First-principles data

formula, symmetry, system, experiment, functional, remark, result
AlIn2P2As, P3m1, -, -, PBEsol, -, elastic constant C13 37.83 GPa; elastic constant C33 129.8 GPa; elastic constant C44 29.85 GPa; isotropic Poisson ratio (VRH) 0.285; empirical-model Hv 5.169 GPa; vL (polycrystal) 5.069 km/s
GaCuBe2Te4, I-42m, -, -, GAM, -, theoretical minimum vertical band gap 1.573 eV
Al2RuCu, Fm-3m, -, -, LDA, -, volume per atom 13 Å³ per atom
cinnabar-type HgSe, -, "under biaxial strain of +3% in the (11-20) plane, other dimensions fixed", "unstrained HgSe (F-43m): highest zone-centre phonon 133 cm⁻¹ (90 K, Raman scattering)", r2SCAN+D3(BJ), without LO-TO splitting, ω_max(Γ) 227 cm⁻¹